C₄H₈N₁₀O₄ [P2₁/c] was studied in r2SCAN+rVV10, where its volume per atom equals 9.3 Å3/atom. In experiments on it, the volume is 10.07 Å³/atom (296 K, diffraction).

Sr₂Te₂S₅ [P1̄] was studied in r2SCAN+rVV10, where its volume per atom equals 27.4 Å3/atom.

cheremnykhite (Pb₃Zn₃V₂TeO₁₄) was studied in r²SCAN, where its volume per atom equals 14.6 Å3/atom. When it is measured, the volume is 14.47 Å³/atom (293 K, diffraction).

RbGePo₃ [P1̄] was studied in r2SCAN+rVV10, where its volume per atom equals 38.9 Å3/atom.

Within r²SCAN, TiCuAu [I4mm] is found to have a volume per atom of 15.1 Å3/atom.

Ir₂CuZn₈ [Immm] was studied in r²SCAN, where its volume per atom equals 14.1 Å3/atom.

Within r²SCAN, Ca₂CoRhN₂ [Pmmm] is found to have a volume per atom of 15.6 Å3/atom.

Within r²SCAN, Y₃IrAg₂ [P3̄m1] is found to have a volume per atom of 22.2 Å3/atom.

Li₂CdIrF₈ [Cmmm] was studied in r²SCAN, where its volume per atom equals 12.2 Å3/atom.

TaAu₃ [P4/mmm] was studied in r²SCAN, where its volume per atom equals 17.4 Å3/atom.

Within r²SCAN, Sr₃Pd₃In₈ [Immm] is found to have a volume per atom of 25.2 Å3/atom.

SnS (tin monosulfide) [Amm2] was studied in r2SCAN+rVV10, where its volume per atom equals 25.6 Å3/atom. Measurements on SnS (Pnma) find a volume of 24.54 Å³/atom (diffraction).

Within r²SCAN, NiMnTe₃ [R3̄] is found to have a volume per atom of 23.8 Å3/atom.

Bi2CuIrO8 [Cmmm] was studied in r2SCAN+U, where its volume per atom equals 12.4 Å3/atom.

Within r²SCAN, Pa2Co4GaP3 [P-4m2] is found to have a volume per atom of 14.1 Å3/atom.

Ba₃InTi₂O₉ [P3̄m1] was studied in r²SCAN, where its volume per atom equals 13.6 Å3/atom.

Within r²SCAN, MgSO₃ (magnesium sulfite) [P2₁/c] is found to have a volume per atom of 12.0 Å3/atom.

elpasolite-type K₂NaGaF₆ [Fm3̄m] was studied in r²SCAN, where its volume per atom equals 13.8 Å3/atom.

BaAg3F6 [Cmmm] was studied in r²SCAN, where its volume per atom equals 18.1 Å3/atom.

Within r²SCAN, Pd₃Cu₂Au₈ [P2/m] is found to have a volume per atom of 16.4 Å3/atom.

HfPd₂Cu [Pmmn] was studied in r²SCAN, where its volume per atom equals 15.3 Å3/atom.

Within r2SCAN+U, CsPuSnCl₆ [P312] is found to have a volume per atom of 39.0 Å3/atom.

Y₂Pd₅Zn₂In [P4/mbm] was studied in r²SCAN, where its volume per atom equals 17.7 Å3/atom.

Within r²SCAN, Ag₄Au₃In [C2/m] is found to have a volume per atom of 17.9 Å3/atom.

Within r²SCAN, ThAsS [P4/nmm] is found to have a volume per atom of 22.6 Å3/atom.

PdCl₃ (palladium trichloride) [C2/c] was studied in r²SCAN, where its volume per atom equals 23.1 Å3/atom.

Within r²SCAN, Mg3Rh2Ga3 [Cmcm] is found to have a volume per atom of 16.5 Å3/atom.

Within r²SCAN, Ba2CeBe2P4 [C2/m] is found to have a volume per atom of 23.1 Å3/atom.

Within r²SCAN, Ba₂Fe₄CP₃ [Amm2] is found to have a volume per atom of 17.9 Å3/atom.

CrRu₃Si₂ [P4/mmm] was studied in r²SCAN, where its volume per atom equals 12.7 Å3/atom.

Within r2SCAN+U+rVV10, Rb₂CoI₅ [I4mm] is found to have a volume per atom of 41.9 Å3/atom.

Within r2SCAN+U, LiMn₂SnO₆ [P1] is found to have a volume per atom of 10.3 Å3/atom.